Simulation summary

With SevenNet-l3i5 (machine-learned potential), we obtain for Ge2Sb2Se2Te3 (Cm) (-0.75% biaxial strain in the (100) plane) a cell volume per atom of 29.6 Å3/atom.
Calculations on CdHg4S5 (Imm2) with r²SCAN yield a density of 6.860 g/cc, a mean nearest-neighbour distance of 2.561 Å, a cell parameter a of 4.195 Å, a b-axis lattice constant of 20.95 Å, a cell length c of 5.921 Å and an average distance from the S site to its 4 nearest neighbors of 2.566 Å.
With GGA-PBE, we obtain for L10 PtZn (P4/mmm) (-0.5% biaxial strain in the (001) plane) a cell volume per atom of 14.5 Å3/atom. As measured, unstrained PtZn (P4/mmm) has a volume of 14.40 Å³/atom (diffraction).
With PET-MAD-S 1.6 (machine-learned potential), we obtain for TiAlN₂ (R3m, #160) a cell volume per atom of 11.3 Å3/atom.
Calculations on aluminum orthotantalate (C2/m, #12) ((001) biaxial strain, ε = +0.75%) with PET-MAD-S 1.6+D3(BJ) (machine-learned potential) yield a cell volume per atom of 11.8 Å3/atom. Measurements on unstrained AlTaO4 (C2/m) find a volume of 11.73 Å³/atom (diffraction).
Calculations on anatase titanium(IV) oxide ((100) biaxial strain, ε = -3%) with GGA-PBE yield an electron band mass of 0.56 m_0. In experiments on unstrained TiO2 (anatase, I41/amd), the electron mass is 1 m_e (smallest effective mass, slightly oxygen-deficient).
With GGA-PBE, we obtain for In4AlSb5 (R3m) a cell volume per atom of 35.2 Å3/atom.
With GGA-PBEsol, we obtain for RhCoAl2 (P4/mmm) (-1.5% uniaxial strain along [100]) a density of states within about 0.2 eV of the Fermi energy of 0.377 states/eV per atom and a mean carrier speed at the Fermi energy of 3.689 10⁵ m/s.
With GGA-PBEsol, we obtain for PtRu₃ (R3̄m, #166) (-4.5% [11̄00] uniaxial strain, lateral dimensions fixed) a density of states within about 0.2 eV of the Fermi energy of 0.963 states/eV per atom, a mean carrier speed at the Fermi energy of 5.334 10⁵ m/s, a ΔE vs. the undeformed cell of 62.47 meV per atom and a uniaxial stress σ (positive in tension) of -34.21 GPa.
Calculations on TiTaNbC₃ (Pm, #6) with WC yield a theoretical electronic band gap of 0.00 eV.
Calculations on CdZnSeTe (P3m1, #156) with SCAN yield a theoretical direct gap E_g,dir of 0.969 eV.
With GGA-PBEsol, we obtain for CoFe (R3̄m, #166) a density of 8.817 g/cc, a mean nearest-neighbour distance of 2.474 Å, a cell parameter a of 2.489 Å, a cell length c of 12.08 Å and a closest interatomic contact involving cobalt of 2.474 Å. As measured, CoFe (wairauite, Pm-3m) has a density of 8.23 g/cm³ (calculated from X-ray cell).
Calculations on KNaCo4Se4 (C2/m) (+1.5% biaxial strain in the (001) plane) with GGA-PBE yield a total magnetic moment per atom of 0.43 μ_B/atom.
Calculations on NbMoO4 (Cmmm) (at 2 GPa) with GGA-PBE yield a density of states within about 0.2 eV of the Fermi energy of 0.561 states/eV per atom.
With r²SCAN, we obtain for Cu₃GaN (Pm3̄m, #221) a cell parameter a of 3.938 Å, a density of 7.460 g/cc, a mean nearest-neighbour distance of 2.132 Å, a distance from nitrogen to the closest atom in its first coordination shell of 1.969 Å and a first-shell N bond distance (max.) of 1.969 Å.
With PBE+D3(BJ), we obtain for AuGaSe₂ (P4/nmm, #129) a cell volume per atom of 20.0 Å3/atom.
With GGA-PBEsol, we obtain for MoRu₉ (P6̄m2, #187) ((0001) biaxial strain, ε = -0.5%) a density of states within about 0.2 eV of the Fermi energy of 0.839 states/eV per atom, a ΔE vs. the undeformed cell of 1.562 meV per atom and a mean biaxial stress (tension positive) of -3.578 GPa.
Calculations on ScAlO3 (I4/mcm) with SCAN yield a ΔE_f of -3.49 eV/atom.
With GGA-PBE, we obtain for Ta₂NbSbO₁₀ (Pm, #6) (uniaxially strained by +1% along [100]) a first-shell Ta bond distance (max.) of 2.251 Å and a mean lateral strain ε_lat of -0.139 %.
With GGA-PBEsol, we obtain for LiInFe4O8 (F-43m) (remark: not the ground state; doubtful: the average over energy may be far from the value at the Fermi level itself, and can even change the other way) a density of states within about 0.4 eV of the Fermi energy of 0.908 states/eV per atom and a spin polarization near the Fermi level of -5.33 %.
With r²SCAN, we obtain for 2H-carborundum (P6₃mc, #186) ((0001) biaxial strain, ε = +0.75%) a ΔE vs. the undeformed cell of 1.982 meV per atom and a mean biaxial stress (tension positive) of 4.572 GPa.
Calculations on Sr₃Co₂O₅Cl₂ (I4/mmm, #139) (uniaxially strained by +1.5% along [110]) with PBE+D3(BJ) (remark: doubtful) yield a maximum local spin moment of 1.582 Bohr magnetons.
Calculations on Fe₂Pt₃Ni₃ (P4mm, #99) ((001) biaxial strain, ε = -1%) with PET-OMat-S (machine-learned potential) yield a ΔE vs. the undeformed cell of 2.078 meV per atom and a mean biaxial stress (tension positive) of -2.526 GPa.
Calculations on CdHgTe2 (P-4m2) with PBE+D3 yield a G_VRH of 14.43 GPa, an E_VRH of 39.57 GPa, an elastic stiffness coefficient c11 of 73.64 GPa, an elastic stiffness coefficient c12 of 32.07 GPa and an elastic stiffness coefficient c13 of 46.35 GPa.